Simulation summary

In experiments on Li2Te (Fm-3m), the volume is 22.93 Å³/atom (diffraction). We ran r2SCAN on Li2Te (P-43m) and found that its atomic volume is 22.0 Å³/atom. When Y3CSb (Pm-3m) is calculated with r2SCAN, the atomic volume is 23.1 Å³/atom. We ran r2SCAN on Na2BeTiS4 (I-4, no. 82) and found that its atomic volume is 22.1 Å³/atom. When PdCdBi (F-43m) is calculated with r2SCAN, the atomic volume is 23.3 Å³/atom. We ran r2SCAN on CsKCO3 (P63/mmc, no. 194) and found that its atomic volume is 17.6 Å³/atom. When BaPb3SnS5 (R3m, no. 160) is calculated with r2SCAN+rVV10, the atomic volume is 27.1 Å³/atom. When IrS2 (Pnma) is measured, the volume is 16.54 Å³/atom (diffraction). We ran r2SCAN on IrS2 (iridium disulfide) (Pa-3, no. 205) and found that its atomic volume is 15.6 Å³/atom. When ThRhSi2 (Cmcm, no. 63) is calculated with PBEsol, the atomic volume is 18.2 Å³/atom.